Computed values

r²SCAN+rVV10 run on rhenium hexafluoride (ReF6) (C2/c, No. 15) finished: atomic volume = 13 Å³/atom
DFT-HSE06 run on strontium gallium nitride Sr6GaN5 (P63/mcm, No. 193) finished: theoretical lowest direct bandgap = 1.18 eV, volumetric mass density = 4.43 g/cm3, ΔE vs. competing phases = -1 meV/atom
DFT-r2SCAN run on Li2GeCl6 (R-3, No. 148) finished: magnetic moment per atom = 0.0 μB per atom
DFT-r2SCAN run on Ag3WO3F3 (R3, No. 146) finished: atomic volume = 14 Å³/atom
DFT (LDA) run on lanthanum cobalt arsenide LaCo2As2 (I4/mmm, No. 139) finished: volumetric mass density = 8.29 g/cm3, electronic DOS g(EF) = 0.61 per eV per atom
DFT-HSE06 run on sodium lithium telluride NaLiTe (P63/mmc, No. 194) finished: theoretical band-gap energy = 2.9 eV
DFT-r2SCAN run on silver platinum oxide AgPt2O4 (R-3m, No. 166) finished: formation enthalpy = -0.4 eV per atom
r²SCAN+U run on FeAl3O6 (Cm) finished: magnetic moment per atom = 0.0 μB per atom
DFT-r2SCAN run on intermetallic Sm2Co9Ga8 (R-3m, No. 166) finished: volumetric mass density = 8.50 g/cm3, ΔE vs. competing phases = 21 meV/atom, electronic DOS g(EF) = 0.42 per eV per atom
HSE06+D3 run on calcium thorium nitride CaThN2 (R-3m, No. 166) finished: atomic volume = 16 Å³/atom
DFT-r2SCAN run on sodium cobalt germanide NaCo2Ge2 (I4/mmm, No. 139) finished: highest magnetic moment on any atom = 0.62 μB, spontaneous magnetization = 0.00 T, Fermi-level spin polarization magnitude = 0.0 %, lowest energy among non-FM spin configurations, referenced to FM = -7 meV per magnetic atom
DFT-r2SCAN run on lanthanum zirconium tin antimonide La4ZrSnSb4 (I4/m, No. 87) finished: atomic volume = 33 Å³/atom
DFT-r2SCAN run on intermetallic ThMn2 (Fd-3m, No. 227) finished: atomic volume = 21 Å³/atom
DFT-HSE06 run on sodium cuprate(III) (NaCuO2) (C2/m, No. 12) finished: formation enthalpy = -0.9 eV per atom
DFT-r2SCAN run on Cs2TlCuF6 (Fm-3m) finished: atomic volume = 18 Å³/atom
DFT-HSE06 run on calcium aluminum thorium oxide CaAl2ThO6 (Imm2, No. 44) finished: atomic volume = 10 Å³/atom
DFT-PBE run on Pt2B (P-3m1) finished: atomic volume = 13 Å³/atom
DFT-r2SCAN run on ScNiH3 (Cmcm) (remark: the magnetic order is undecided) finished: magnetic moment per atom = 0.1 μB per atom
r²SCAN+U run on lanthanum cerium iron oxide LaCeFe2O6 (Pmc21, No. 26) finished: magnetic moment per atom = 0.1 μB per atom
DFT-r2SCAN run on CoNi3Ge3Sb (Pm, No. 6) finished: bulk modulus B = 122 GPa
PBE+D3 run on Si(NH3)H3I (Pmn21, No. 31) finished: atomic volume = 14 Å³/atom
r²SCAN+D4 run on As2O3 (Fdd2) finished: volumetric mass density = 3.98 g/cm3, ΔE vs. competing phases = 49 meV/atom; vs experiment: As2O3 (amorphous): density = 3738 kg/m³ (298 K)
DFT-PBE run on rubidium chlorate (RbClO3) (R3m, No. 160) finished: atomic volume = 20 Å³/atom; vs experiment: volume = 17.51 Å³/atom (diffraction)
DFT-PBE run on bismuth arsenide (BiAs) (Fm-3m, No. 225) finished: atomic volume = 27 Å³/atom
r²SCAN+rVV10 run on intermetallic Ti2TaMo (F-43m, No. 216) finished: volumetric mass density = 9.26 g/cm3, cohesive energy = 6.08 eV per atom, electronic DOS g(EF) = 0.98 per eV per atom
DFT-PBE run on lithium calcium chloride LiCaCl3 (Cmc21, No. 36) finished: atomic volume = 26 Å³/atom
DFT-r2SCAN run on intermetallic MgNi11 (Immm, No. 71) finished: theoretical band-gap energy = 0.0 eV
DFT-HSE06 run on cubic cesium tin triiodide finished: theoretical band-gap energy = 0.7 eV
r²SCAN+U run on zinc nickel cobalt oxide ZnNiCo3O8 (R3m, No. 160) finished: magnetic moment per atom = 0.0 μB per atom
DFT-r2SCAN run on cesium neodymium bismuth oxide Cs2NdBiO5 (Imma, No. 74) (remark: 4f moments left out; the magnetic order is undecided) finished: highest magnetic moment on any atom = 0.38 μB, spontaneous magnetization = 0.05 T, Fermi-level spin polarization magnitude = 73 %, lowest energy among non-FM spin configurations, referenced to FM = 0.0 meV per magnetic atom
DFT-r2SCAN run on Fe2S3 (P-4) finished: volumetric mass density = 3.09 g/cm3, ΔE vs. competing phases = 96 meV/atom, cohesive energy = 4.08 eV per atom; vs experiment: Fe2S3 (phase not stated): density = 4.3 g/cm³ (293 K)
PBE force theorem, mean field run on Fe2OBr (P4/mmm, No. 123), transition: Néel finished: Néel point from molecular-field theory with force-theorem exchange constants = 766 K